First-principles data

With DFT (PBEsol), we obtain for tetragonal Ag2BCuN2 [No. 139] a ΔE_f of 0.65 eV/atom.
With r2SCAN meta-GGA, we obtain for an isolated sheet of GeS4Sb2 (ε_biax = -1% in plane) (remark: doubtful) an electron affinity (EA) of 4.58 eV.
With PET-MAD-S 1.6 (machine-learned potential), we obtain for orthorhombic HfMo2W2Zr [No. 44] (biaxially strained by +0.75% in the (001) plane) an average volume per atom of 18.3 Å³ per atom.
With DFT (PBEsol), we obtain for ZnSnN2 [R3m] a D_calc of 6.546 g/cm3, a mean NN distance of 2.035 Å, a cell length a of 3.376 Å, a cell length c of 16.35 Å and a mean distance between the tin site and the 4 closest atoms of 2.087 Å.
Calculations on Sn2BiNbO6 [Pmm2] with HSE06@PBE yield a calculated min. direct gap of 2.657 eV.
Calculations on an isolated sheet of BN (ε_biax = +2.4% in plane) with PET-OMat-S+D3(BJ) (machine-learned potential) yield a lowest optical-branch frequency at the BZ center (negative for an imaginary mode) of 794.7 cm-1.
With Stillinger-Weber (force field), we obtain for monoclinic Cd4SSeTe2 [No. 6] (pressurized to 1 GPa) an average volume per atom of 29.3 Å³ per atom.
With SevenNet-l3i5 (machine-learned potential), we obtain for rhombohedral Co2Ni2RuSi10 [No. 166] (remark: without LO-TO splitting) a top zone-centre optical mode of 431 cm-1.
With DFT (PBEsol), we obtain for tetragonal Co2P2Sr [No. 139] (uniaxially strained by -0.8% along [001]) a cell length a of 3.729 Å, a cell length c of 11.36 Å, a D_calc of 5.625 g/cm3, a mean NN distance of 2.377 Å, a minimum first-shell coordination distance d_min of Co of 2.187 Å and a longest Co bond length in the first coordination shell of 2.187 Å. In experiments on unstrained Co2P2Sr (ThCr2Si2 type, I4/mmm), a = 3.794, c = 11.61 Å.
With DFT (PBE), we obtain for orthorhombic O3SrTi [No. 38] (remark: without LO-TO splitting) a top zone-centre optical mode of 543 cm-1. Experiment gives O3SrTi (cubic perovskite, Pm-3m) a highest zone-centre phonon of 544 cm⁻¹ (single crystal, 300 K, infrared ellipsometry).
With HSE06 hybrid DFT, we obtain for ScIn2GaO6 [R3] (+3% biaxial strain in the (0001) plane) a calculated VBM–CBM gap of 3.39 eV.
With PBE0, we obtain for monoclinic ordered WS1.5Se0.5 [No. 8] (biaxially strained by -1% in the (100) plane) a calculated VBM–CBM gap of 2.05 eV.
With SevenNet-l3i5 (machine-learned potential), we obtain for monoclinic GeNb2Ni2Si3 [No. 6] (remark: doubtful: it relaxed to a cell whose proportions differ from the given one's by over 8%) an average volume per atom of 14.8 Å³ per atom.
With DFT (PBE), we obtain for hexagonal ClGa2P [No. 187] a calculated min. direct gap of 0.936 eV.
With r2SCAN meta-GGA, we obtain for triclinic Ba3Mo4O16Sr [No. 1] (biaxially strained by +1.5% in the (010) plane) (remark: doubtful) a hole effective mass (harmonic mean over directions) of 3.305 m_0.
With DFT (PBE), we obtain for rhombohedral Bi2FeO6Ru [No. 146] a cell length a of 5.664 Å, a cell length c of 13.84 Å, a D_calc of 8.691 g/cm3, a mean NN distance of 2.087 Å, a minimum first-shell coordination distance d_min of Fe of 1.981 Å and a longest Fe bond length in the first coordination shell of 2.180 Å.